Simulation summary

- ordered K<sub>0.5</sub>Na<sub>0.5</sub>CdSb (#164): PET-OMAD-S (machine-learned potential) compression modulus 23 GPa
- Cr<sub>2</sub>Ru<sub>3</sub>Rh<sub>3</sub>Zn<sub>4</sub> (#47), 1/1 SL: MACE-MPA-0 (machine-learned potential) compression modulus 175 GPa
- rock-salt ZnO (Fm-3m): PBEsol0 (remark: doubtful: the result may have an error that comes from the set-up or the analysis) compression modulus 172 GPa [measured: bulk modulus 191 GPa (powder, 300 K, X-ray P-V-T Birch-Murnaghan fit)]
- ordered Hf<sub>1.5</sub>Zr<sub>1.5</sub>Pt<sub>2</sub>Ni (#2), 2/2 SL: SevenNet-l3i5 (machine-learned potential) compression modulus 148 GPa
- Cu<sub>3</sub>FeSe<sub>2</sub>S<sub>2</sub> (#35), 1/1 SL: PBEsol compression modulus 40 GPa
- Ta<sub>4</sub>FeCo (#97): EAM (force field) compression modulus 156 GPa
- TiNbFe<sub>3</sub>Pt<sub>3</sub> (#47), 2/2 SL: MACE-MPA-0 (machine-learned potential) compression modulus 208 GPa
- Co3Pt (P4/mmm): PBEsol compression modulus 247 GPa
- FePd<sub>2</sub>Ag (#123): MACE-MPA-0 (machine-learned potential) compression modulus 130 GPa
- La<sub>4</sub>Zn<sub>2</sub>Al (#166): PET-OMat-S (machine-learned potential) compression modulus 37 GPa
- ZrTaC<sub>2</sub> (#166), 2/2 SL: r2SCAN compression modulus 282 GPa
- CdTiAlGa (#47), 1/1 SL: LDA compression modulus 115 GPa
- AgAuZnGeTe<sub>4</sub> (#3), 2/2 SL: PET-OMat-S (machine-learned potential) compression modulus 43 GPa
- FePtNi (#187): MACE-MPA-0 (machine-learned potential) compression modulus 200 GPa
- CoIn<sub>2</sub> (#123): SevenNet-0 (machine-learned potential) compression modulus 95 GPa
- BaCuGe2 (Cmcm): PET-MAD-S 1.6 (machine-learned potential) compression modulus 60 GPa
- MoPdPt (#67), 2/2 SL: PBEsol compression modulus 258 GPa
- zinc-blende HgSe (F-43m): LDA compression modulus 58 GPa [measured: bulk modulus 51.6 GPa (zinc blende, high-pressure elastic constant measurement)]
- Pd<sub>3</sub>Pt<sub>3</sub>Cu<sub>4</sub> (#10), 1/1 SL: PBEsol compression modulus 215 GPa
- Au<sub>3</sub>GaSe<sub>4</sub> (#121): PET-OMat-S (machine-learned potential) compression modulus 65 GPa
- ordered Mg<sub>0.5</sub>Zn<sub>0.5</sub>O (#123), 1/1 SL: PBEsol+D3(BJ) compression modulus 184 GPa
- Sr2SiGeO6 (Pmma), 2 + 2 superlattice: PBEsol compression modulus 199 GPa
- ordered PbSe<sub>0.5</sub>S<sub>0.5</sub> (#123), 1/1 SL: LDA compression modulus 62 GPa
- ordered Ta<sub>0.5</sub>Nb<sub>0.5</sub>Pd (#49), 2/2 SL: PET-MAD-S 1.6 (machine-learned potential) compression modulus 186 GPa